When Nb6WSi [Pm-3] is calculated with BEEF-vdW, the cell volume per atom is 17.3 Å³/atom. We ran SevenNet-l3i5 (machine-learned potential) on MnCo2PdNi4 [#115] and found that its cell volume per atom is 11.6 Å³/atom. We ran SevenNet-0 (machine-learned potential) on CoPd5 [#187] and found that its cell volume per atom is 14.9 Å³/atom. We ran GGA-PBEsol on UPtGe [#189] and found that its cell volume per atom is 19.1 Å³/atom. As measured, UPtGe (Imm2) has a volume of 19.36 Å³/atom (diffraction). When TiAu2 [#139] (under biaxial strain of +1.5% in the (110) plane) is calculated with GGA-PBEsol, the cell volume per atom is 16.9 Å³/atom. Experimentally, unstrained TiAu2 (I4/mmm) has a volume of 16.74 Å³/atom (diffraction). We ran GGA-PBEsol on InTe2 [#164] (under biaxial strain of -0.5% in the (10-10) plane) and found that its cell volume per atom is 29.3 Å³/atom. We ran PET-OMat-S+D3(BJ) (machine-learned potential) on TeBr [#12] and found that its cell volume per atom is 32.2 Å³/atom. When YTi2Ge4 [Immm] is calculated with GGA-PBEsol, the cell volume per atom is 18.0 Å³/atom. When IrAl [#198] is calculated with SCAN, the cell volume per atom is 13.6 Å³/atom. When ZnGa2Se4 [#227] (-4.5% uniaxial deformation along [110]) is calculated with N12, the cell volume per atom is 21.1 Å³/atom. When Na6CdS4 [P63mc] is calculated with GGA-PBEsol, the cell volume per atom is 22.6 Å³/atom. When Ti3Sn [#221] is calculated with vdW-DF2, the cell volume per atom is 19.0 Å³/atom. When Mg2Hg2STe3 [#156] is calculated with GGA-PBEsol, the cell volume per atom is 31.4 Å³/atom. When TlSe-type InTe (+2.4% uniaxial deformation along [001]) is calculated with LDA, the cell volume per atom is 29.2 Å³/atom. As measured, unstrained InTe (Fm-3m) has a volume of 29.22 Å³/atom (diffraction). When W4Nb5 [#164] is calculated with GGA-PBEsol, the cell volume per atom is 16.6 Å³/atom. When FeGa2S4 [#164] (spin-polarized, FM) is calculated with rev-vdW-DF2, the cell volume per atom is 19.9 Å³/atom. When FeGa2S4 (P-3m1) is measured, the volume is 19.91 Å³/atom (diffraction). We ran HSE06 on MgMnMo2O8 [P2] (-0.5% biaxial strain in the (010) plane) and found that its cell volume per atom is 11.1 Å³/atom. When La2ZnPtO6 [#12] is calculated with GGA-PBEsol, the cell volume per atom is 12.4 Å³/atom. We ran r²SCAN on In2Au4BiSb [#38] (-1.6% uniaxial deformation along [010]) and found that its cell volume per atom is 22.3 Å³/atom. We ran GGA-PBEsol on Pb2SnTi3O9 [P4/mmm] and found that its cell volume per atom is 12.0 Å³/atom. When V6C3O [#146] is calculated with GGA-PBEsol, the cell volume per atom is 9.9 Å³/atom. When Ag3Cu4 [#139] (under biaxial strain of -2% in the (001) plane) is calculated with r²SCAN, the cell volume per atom is 14.0 Å³/atom. We ran HSE06 on Mn6GaGe [#123] (remark: doubtful) and found that its cell volume per atom is 16.3 Å³/atom. We ran r²SCAN on Au2AlGaSe4 [#82] and found that its cell volume per atom is 24.3 Å³/atom. We ran r²SCAN on VZr5C6 [#12] and found that its cell volume per atom is 12.4 Å³/atom. We ran GGA-PBEsol on Zr4GaSiC2 [#187] (under biaxial strain of +1.2% in the (10-10) plane) and found that its cell volume per atom is 16.5 Å³/atom. When Ti2C [#164] is calculated with PET-MAD-S 1.6 (machine-learned potential), the cell volume per atom is 13.2 Å³/atom. When Tl3Bi3Te5Se [Cm] is calculated with r²SCAN, the cell volume per atom is 35.2 Å³/atom. We ran r²SCAN+rVV10 on TaWMo2Se8 [#187] (under biaxial strain of -3% in the (0001) plane) and found that its cell volume per atom is 20.1 Å³/atom. When BaRh2Sn [#59] is calculated with r²SCAN, the cell volume per atom is 24.7 Å³/atom. When Al7NSb6 [#119] is calculated with r²SCAN, the cell volume per atom is 25.6 Å³/atom. We ran GGA-PBEsol on Y3IrCuNiAl3 [#189] and found that its cell volume per atom is 18.5 Å³/atom.